With PET-MAD-S 1.6 (machine-learned potential), we obtain for As1 B1 Ga1 P1 in R3m, No. 160 (under biaxial strain of +2.4% in the (0001) plane, other dimensions fixed) a lowest optical phonon frequency at Γ (imaginary shown as negative) of 106.4 cm-1. Calculations on orthorhombic zinc germanium dinitride (uniaxial [001] strain of +1%) with r2SCAN yield a cell volume per atom of 11 Å³ per atom. When unstrained ZnGeN2 (Pna21) is measured, the volume is 11.40 Å³/atom (diffraction).